ordered Rb<sub>0.5</sub>Li<sub>0.5</sub>Cl (space group Cmcm) by r²SCAN+rVV10 => volume 26.0 Å³ per atom
In<sub>2</sub>Ni<sub>3</sub>S<sub>2</sub> shandite by r2SCAN meta-GGA => volume 16.1 Å³ per atom
Os<sub>3</sub>CaB<sub>2</sub> (space group P6/mmm) by r2SCAN meta-GGA => volume 13.3 Å³ per atom
sodium peroxide (space group P-62m) by r2SCAN meta-GGA => volume 12.1 Å³ per atom; vs experimental value: volume 12.48 Å³/atom (diffraction)